tetragonal Na₃CuO₃ (P4₂/mnm) (biaxially strained by -0.75% in the (110) plane) was studied in SevenNet-0 (machine-learned potential), where its mean atomic volume equals 13.6 Å3/atom. As measured, unstrained Na3CuO3 (Cmce) has a volume of 12.85 Å³/atom (diffraction).

tetragonal tantalum digermanide (TaGe₂) (I4/mmm) was studied in r²SCAN, where its mean atomic volume equals 16.1 Å3/atom. In experiments on TaGe2 (P6222), the volume is 15.79 Å³/atom (diffraction).

orthorhombic LiSn₂B₄ (Amm2) was studied in LDA, where its mean atomic volume equals 15.3 Å3/atom.

Within PBEsol, WMo3 (P2/m) (+1.5% uniaxial strain along [100]) is found to have a mean atomic volume of 15.5 Å3/atom.

Within PBEsol, hexagonal calcium sulphate (CaSO₄) (P6₂22) is found to have a mean atomic volume of 14.6 Å3/atom. Experiment gives CaSO4 (P6222) a volume of 14.72 Å³/atom (diffraction).

Within PET-MAD-S 1.6 (machine-learned potential), pyrochlore lutetium titanate (Fd3̄m) (8 GPa) is found to have a mean atomic volume of 10.9 Å3/atom.

Within r²SCAN, rhombohedral LiHTa₂O₆ (R3) (20 GPa) is found to have a mean atomic volume of 8.8 Å3/atom.

Within PBEsol, GeSi2N4 (Pm) (-1% biaxial strain in the (100) plane) is found to have a mean atomic volume of 11.0 Å3/atom.

Within MACE-MPA-0 (machine-learned potential), rhombohedral Zr₃Mo₃GaSn (R3) (+0.75% axial strain in the [11̄00] direction) is found to have a mean atomic volume of 18.5 Å3/atom.

Within MACE-MPA-0 (machine-learned potential), monoclinic TiTaAl₂ (C2/m) (-1.5% axial strain in the [010] direction) is found to have a mean atomic volume of 16.3 Å3/atom.

Within PBE+D3(BJ), monoclinic zirconium(IV) chloride (ZrCl₄) (P2/c) (+2.4% axial strain in the [100] direction) is found to have a mean atomic volume of 27.8 Å3/atom. In the lab, unstrained ZrCl4 (P2/c) shows a volume of 27.82 Å³/atom (diffraction).

Within PET-OMat-S (machine-learned potential), Pd4SnN4 (P-43m) is found to have a mean atomic volume of 14.6 Å3/atom.